Lattice constant a: calculated and measured

pyrite-type MnTe2 (Pa-3): expt.: 6.952 Å (pyrite type) | calculated: DFT-LDA 6.271 Å; GGA-PBE 6.614 Å; HSE 6.986 Å
Mg2NCl (R-3m): expt.: 3.299 Å (powder X-ray diffraction) | calculated: r²SCAN 3.289 Å; GGA-PBEsol 3.286 Å
rock-salt YSe (Fm-3m): expt.: 5.75 Å (diffraction); 5.703 Å (diffraction); 5.711 Å (NaCl type, 298 K) | calculated: DFT-LDA 5.649 Å; GGA-PBE 5.771 Å; r²SCAN 5.759 Å
TlInS2 (R-3m): expt.: 3.83 Å (α-NaFeO2 type, 298 K) | calculated: r²SCAN 3.872 Å
MgLa2Ge2 (P4/mbm): expt.: 7.591 Å (powder X-ray diffraction) | calculated: r²SCAN 7.614 Å; GGA-PBEsol 7.52 Å
HoOH (F-43m): expt.: 5.276 Å (powder diffraction) | calculated: GGA-PBEsol 5.213 Å
Ca3CoMnO6 (R-3c): expt.: 9.131 Å (powder, X-ray diffraction) | calculated: r²SCAN 9.107 Å
kawazulite (Bi2Te2Se): expt.: 4.28 Å; 4.281 Å (powder X-ray diffraction) | calculated: rev-vdW-DF2 4.329 Å; r²SCAN+rVV10 4.304 Å; r²SCAN+D3(BJ) 4.303 Å